Calculated properties

## Ca3SiO (Imma), H substituting for O, 1 in 6
r2SCAN results
substitution energy: 6.53 eV

## strontium tetraborate (Pmn2₁)
DD-r2SCANH results
theoretical widest band gap in the vicinity of the Fermi level: 11.20 eV
theoretical E_LUMO − E_HOMO: 11.20 eV
measured: optical gap 10.33 eV (orthorhombic Pmn21, optical absorption edge)

## Nb₅TaAs₃P₃ (Imm2), neutral Ta vacancy, 48-atom cell, chemical potentials of the pure elements
vdW-DF2 results
remark: doubtful: it includes the strain energy of another functional's geometry
ΔE_f: 2.02 eV

## potassium calcium bismuth iodide (KCaBiI₆) (P312), (11-20) slab, thickness t = 3.9 Å
PBEsol results
surface energy γ: 0.17 J/m²

## yttrium zirconium nitride (Y₂ZrN₃) (P-3m1), (10-10) slab, thickness t = 8.7 Å
vdW-DF3-opt2 results
remark: doubtful: it includes the strain energy of another functional's geometry
surface energy γ: 2.54 J/m²

## B₄As₃P (P-43m)
r2SCAN results
average electron effective mass: 0.30 m_e

## intermetallic MnAuAg(100) surface (I4mm), thickness t = 6.6 Å
PBEsol results
magnetic moment: 1.43 μB/atom

## D022 niobium trialuminide(100) surface (I4/mmm), thickness t = 7.6 Å
TM results
remark: doubtful: it includes the strain energy of another functional's geometry
surface energy γ: 2.42 J/m²

## K₃B₆O₁₀Br (R3m), Na replacing K, 1 out of 6
HSE06 results
theoretical widest band gap in the vicinity of the Fermi level: 6.541 eV
theoretical E_LUMO − E_HOMO: 6.541 eV

## scandium hafnium nitride (Sc₃Hf₂N₄) (C2/m), (001) slab, thickness t = 13.4 Å
HISS results
remark: doubtful: it includes the strain energy of another functional's geometry
surface energy γ: 2.16 J/m²

## W3Ag (Pm-3m), V substituting for W, 1 in 24
r2SCAN results
DOS within ~0.4 eV of E_F: 0.588 states/eV per atom

## Ag4Al5 (P-1), (001) surface, 13.5 Å film
r2SCAN results
vacuum work function: 4.43 eV

## calcium gallium oxide (Ca₃GaO) (Pm-3m), Pb replacing Ga, 1 out of 7
r2SCAN results
substitution energy: -1.16 eV

## NiBaSe₂O₈ (R-3), neutral O vacancy (4-fold site), 36-atom cell, chemical potentials of the pure elements
PBEsol results
ΔE_f: 1.36 eV

## bismuth(I) bromide (P-1), Ge replacing Bi (site 3 of 4), 1 out of 16
HSE06+D3(BJ) results
remark: doubtful: the moment doesn't fit the electron count, so bands are partly filled on this k-mesh
theoretical E_LUMO − E_HOMO: 0.000 eV
total magnetic moment per cell: 0.500 μB
maximum site-projected spin moment: 0.159 μB

## ordered PbS₀.₄Te₀.₆ (R-3m), Al replacing Pb (site 1 of 3), 1 out of 20
r2SCAN-L results
theoretical widest band gap in the vicinity of the Fermi level: 0.652 eV
theoretical E_LUMO − E_HOMO: 0.000 eV